Q: What does PBEsol give for Co₃Pb (Cmcm)?
A: The atomic volume is 13.4 A^3/atom.

Task: estimate the PBEsol result for Hf2NbVN4 (Cm).
Answer: density of states N(E) averaged over approximately E_F ± 0.4 eV 0.294 states/eV per atom

Task: estimate the PBEsol result for Al₅Ag (Pmma).
Answer: atomic volume 16.5 A^3/atom

Task: estimate the MS-B86bl result for WMo₂S₂Se₄ (Cm) (remark: doubtful).
Answer: electron effective mass m* 0.61 mₑ

Task: estimate the r2SCAN result for Pb₂CdSnSe₂S₂ (Pm) (biaxially strained by -0.8% in the (100) plane).
Answer: atomic volume 25.6 A^3/atom

Q: What does r²SCAN+D3(BJ) give for C4H5NO4S (P-1) (+1.5% biaxial strain in the (001) plane)?
A: The atomic volume is 10.0 A^3/atom.
In experiments on unstrained C4H5NO4S (P-1), the volume is 10.29 Å³/atom (150 K, diffraction).

Task: estimate the r2SCAN result for CuCo₃Au₃In₃ (P3m1).
Answer: density of states N(E) averaged over approximately E_F ± 0.2 eV 0.532 states/eV per atom, spin polarization around the Fermi energy -24.85 % and max. atomic spin moment m_s 1.850 μB

Task: estimate the r2SCAN result for SrAuO₂ (Cmmm).
Answer: Debye temperature Θ_D from the average sound velocity 283.1 K

Task: estimate the PBEsol result for IrCr₂SbO₈ (Cmmm) (ε_[001] = +0.75%, uniaxial).
Answer: atomic volume 10.4 A^3/atom

Q: What does r²SCAN+rVV10+SOC give for Ta8Co2AlGa (P422) (-1% biaxial strain in the (001) plane)?
A: The theoretical band gap E_g is 0.00 eV.

Task: estimate the PBEsol result for ordered ScTa₀.₅Nb₀.₅O₄ (P2).
Answer: atomic volume 11.5 A^3/atom

Task: estimate the PET-MAD-S 1.6 (machine-learned potential) result for CaH2 (Fm-3m) (+0.5% biaxial strain in the (001) plane).
Answer: strain energy E_s 0.165 meV/atom and mean biaxial stress (tension positive) 0.437 GPa

Task: estimate the PBEsol result for a sheet of AmOBr.
Answer: max. atomic spin moment m_s 5.305 μB

Q: What does CHGNet 0.3.0 (machine-learned potential) give for ordered Mg₀.₂₅Hg₀.₅Zn₀.₂₅Te (P4̄m2)?
A: The atomic volume is 34.2 A^3/atom.

Task: estimate the PBEsol result for MnRu3 (Pmmn) (+1.2% biaxial strain in the (001) plane).
Answer: atomic volume 12.8 A^3/atom

Task: estimate the DD-r²SCANH result for Li₇TaO₆ (R3) (under +3% shear between [112̄0] and [11̄00]).
Answer: theoretical direct band gap 7.799 eV

Task: estimate the BEEF-vdW result for CaCo₂O₃ (Cmmm) (remark: doubtful: it includes the strain energy of another functional's geometry).
Answer: ΔH_f -1.46 eV per atom

Q: What does PET-OMAD-S (machine-learned potential) give for Ti₅NbAl₂C₄ (P3m1)?
A: The atomic volume is 12.5 A^3/atom.

Task: estimate the HSE06 result for Ba₃NbFe₂S₉ (P3̄m1).
Answer: theoretical band gap E_g 0.00 eV

Q: What does PBEsol give for Na₂ThSb₂ (P3̄m1) (under +2.25% shear between [11̄00] and [112̄0]) (remark: doubtful)?
A: The m_h* (harmonic average over directions) is 0.384 mₑ.

Task: estimate the r2SCAN result for Ni₉GeSb₂ (P4/mmm).
Answer: density of states N(E) averaged over approximately E_F ± 0.4 eV 0.685 states/eV per atom

Q: What does HSE06 give for Cd4SSe2Te (Amm2) (at 4 GPa)?
A: The longest Se bond length in the first coordination shell is 2.642 Å and the dilatation ΔV/V is -6.720 %.

Task: estimate the LAK result for tetragonal CrB (I41/amd).
Answer: density of states N(E) averaged over approximately E_F ± 0.2 eV 0.487 states/eV per atom

Task: estimate the HSE06 result for Pd₄NiCuSn₂ (Pmmm).
Answer: density of states N(E) averaged over approximately E_F ± 0.2 eV 0.299 states/eV per atom

Q: What does MACE-MPA-0 (machine-learned potential) give for Ga₄N₂AsSb (P3m1)?
A: The C44 is 10.13 GPa, the Poisson's ratio (Hill) is 0.334, the longitudinal wave velocity of the polycrystalline aggregate is 3.586 km/s, the transverse wave speed c_T in a polycrystalline solid is 1.792 km/s and the Debye temperature Θ_D from the average sound velocity is 227.6 K.

Task: estimate the r2SCAN result for Li₂CaAg₂As₂ (R3̄m).
Answer: atomic volume 18.8 A^3/atom

Q: What does PBEsol give for Zr₃W (Immm)?
A: The B_0 is 115 GPa.

Q: What does PBEsol+DMFT give for Ba₃Mn₂FeO₉ (P3m1) (biaxially strained by +0.75% in the (0001) plane)?
A: The theoretical band gap E_g is 0.00 eV.

Q: What does LDA+SOC give for BaPdZn₃ (Pm3̄m)?
A: The density of states N(E) averaged over approximately E_F ± 0.2 eV is 0.541 states/eV per atom.

Q: What does PBEsol give for B6As (R-3m) (+0.75% shear strain between [0001] and [11-20]) (remark: doubtful)?
A: The electron effective mass m* is 0.34 mₑ.

Task: estimate the HSE06 result for ScNiZnAl (F4̄3m).
Answer: C44 67.39 GPa, Poisson's ratio (Hill) 0.310, longitudinal wave velocity of the polycrystalline aggregate 5.702 km/s, transverse wave speed c_T in a polycrystalline solid 2.991 km/s and Debye temperature Θ_D from the average sound velocity 405.4 K

Q: What does PBEsol give for TaNiGa (F4̄3m) (remark: doubtful: the gap is so narrow that the bands may be inverted)?
A: The m_h* (harmonic average over directions) is 0.172 mₑ.